DFT results

compound  space group  system  measured  method  remark  result
Co1 Fe1 Ni1 Pd1  Pmmm  -3% uniaxial strain along [010]  -  DFT (PBE)  -  density of states within about 0.2 eV of the Fermi level 0.706 states/eV per atom; spin polarisation near the Fermi level -59.63 %; largest spin moment on one atom 2.922 μB; energy relative to the unstrained cell 4.112 meV/atom; uniaxial stress, positive in tension -3.432 GPa
As1 H8 Na2 O10 P1  Pm  at 3 GPa  -  DFT (PBEsol)  doubtful  hole mass (harmonic mean over directions) 3.585 m_e
Fe1 Mg1 O3  R-3  +4.5% biaxial strain in the (0001) plane  -  CHGNet 0.3.0 (machine-learned potential)  -  energy relative to the unstrained cell 24.57 meV/atom; mean in-plane stress, positive in tension 8.789 GPa
alpha-tungstic oxide  P4/ncc  at 2 GPa  WO3 (P4/ncc) at ambient pressure: volume 13.74 Å³/atom (diffraction)  vdW-DF-C09  -  volume 13.0 Å³/atom
B1 C1 Nb1 V1  R3m  +1% uniaxial strain along [0001]  -  PET-MAD-S 1.6 (machine-learned potential)  -  volume 10.7 Å³/atom
beta1-Cu<sub>3</sub>Al  -  -  -  PET-OMat-S (machine-learned potential)  -  volume 12.4 Å³/atom
Ge6 S1 Se2 Te3  C2  -  -  GLLB-SC  -  computed band gap 0.61 eV
Al2 O6 Sc1 Y1  P-3m1  -  -  DFT-LDA  -  electron effective mass 0.44 m_e
ordered Hf<sub>0.2</sub>Zr<sub>0.8</sub>N  R-3m  +2% biaxial strain in the (0001) plane  -  DFT (PBE)  -  volume 12.3 Å³/atom
Ge1 Pt1 Si1 Ti1  Pmc2<sub>1</sub>  +4.5% biaxial strain in the (001) plane, other dimensions held  -  DFT (r2SCAN)  -  density of states within about 0.2 eV of the Fermi level 0.518 states/eV per atom; energy relative to the unstrained cell 54.39 meV/atom; mean in-plane stress, positive in tension 10.82 GPa
Ge1 O8 Si1 Zr2  P-4m2  +3% biaxial strain in the (100) plane  -  DFT (PBEsol)  -  lattice constant c 8.642 Å; density 2.280 g/cm³; mean distance to the nearest neighbour 1.738 Å; shortest distance from Ge to its first shell of neighbours 1.750 Å; longest distance from Ge to its first shell of neighbours 1.754 Å; strain normal to the (100) plane -3.902 %
Al2 N1 P1  R3m  -  -  DFT (r2SCAN)  -  formation energy -0.80 eV/atom
Ge4SSe2Te  Pm  -  -  rev-vdW-DF2  -  lattice constant a 4.439 Å; lattice constant b 3.920 Å; lattice constant c 11.09 Å; density 5.234 g/cm³; mean distance to the nearest neighbour 2.558 Å; β of the conventional cell 90.53 °
Ir1 Ru1  P-6m2  -0.5% biaxial strain in the (10-10) plane  -  DFT (PBEsol)  -  density of states within about 0.2 eV of the Fermi level 0.846 states/eV per atom; mean Fermi velocity 5.690 10⁵ m/s; energy relative to the unstrained cell 1.721 meV/atom; mean in-plane stress, positive in tension -3.984 GPa
Ag1 Ni1  P3m1  -  -  vdW-DF-cx  -  magnetic moment 0.26 μB/atom
Mn1 Pd2 Sb1  P4/mmm  P4/mmm order with 67% unlike pairs  Mn1 Pd2 Sb1 (Fm-3m): volume 16.48 Å³/atom (diffraction)  PET-OMat-S (machine-learned potential)  -  volume 16.8 Å³/atom